Formula & Symmetry & System & Theory & Remark & Result & measured \\
\hline
Mg4SnSiO8 & F-43m & - & PBEsol & - & bulk modulus B 160 GPa & - \\
Al5PAs2Sb2 & Imm2 & - & PBEsol & - & longitudinal wave velocity of the polycrystalline aggregate 5.487 km s⁻¹; polycrystalline shear wave velocity 3.075 km s⁻¹; Debye temperature from elastic wave velocities 350.1 K & - \\
monoclinic CdZn$_{2}$SeS$_{2}$ & Cc, No. 9 & - & PET-MAD-S 1.6 (machine-learned potential) & - & V/N 22.4 Å³/atom & - \\
tetragonal CoAlGe & P4/nmm, No. 129 & (110)-plane biaxial strain: -1% & r²SCAN+rVV10 & - & density of states N(E) averaged over approximately E$_{F}$ ± 0.2 eV 0.325 states/eV per atom; spin polarisation near the Fermi level 21.88 %; max. atomic spin moment m$_{s}$ 0.647 μ_B; strain energy 2.809 meV atom⁻¹; average in-plane stress (tensile positive) -3.210 GPa & - \\
rhombohedral ScZrN$_{2}$ & R$\bar{3}$m, No. 166 & - & vdW-DF-cx & - & calculated energy band gap 0.00 eV & - \\
orthorhombic FrRb$_{3}$Br$_{4}$ & Cmmm, No. 65 & - & r²SCAN+D3(BJ)+SOC & - & conduction-band effective mass 0.37 m₀ & - \\
cubic Be$_{3}$HgTe$_{4}$ & P$\bar{4}$3m, No. 215 & (110)-plane biaxial strain: -3% & r²SCAN & doubtful & total (electronic + ionic) dielectric constant 10.7 & - \\
CuHg2GaTe2SeS & P1 & - & PBEsol & - & bulk modulus B 55 GPa & - \\
rhombohedral strontium nitride & R$\bar{3}$c, No. 167 & - & CAM-B3LYP & - & V/N 22.5 Å³/atom & - \\
calcite-type zinc carbonate & - & - & HSE06+BSE & - & lowest direct exciton binding energy 1.576 eV; lowest dipole-allowed exciton energy 6.064 eV; refractive index at 589 nm including excitonic effects 1.842 & refractive index = 1.7 \\
BaSr2Mn2O8 & R3m & - & PBEsol & - & conduction-band effective mass 1.80 m₀ & - \\
trigonal RbHgBiCl$_{6}$ & P312, No. 149 & - & r²SCAN & - & highest phonon frequency at q = 0 for the cell used in the calculation 246.6 cm⁻¹ & - \\
rhombohedral lanthanum fluoride sulfide & R$\bar{3}$m, No. 166 & - & rMGGAC & - & calculated energy band gap 3.58 eV & LaSF (P4/nmm): band gap = 2.8 eV (optical absorption edge) \\
orthorhombic Zr$_{2}$AgIn & Cmmm, No. 65 & with the lattice vectors of Zr$_{2}$ZnIn & revTPSS & - & calculated energy band gap 0.00 eV & - \\
ilmenite zinc metastannate & - & uniaxial strain ∥ [0001]: +3.6%, transverse dimensions constant & WC & without LO-TO splitting & highest optical phonon frequency at Γ 576 cm⁻¹ & - \\
cubic KSrHgSb & F$\bar{4}$3m, No. 216 & - & r²SCAN+D3(BJ) & - & calculated energy band gap 1.20 eV & - \\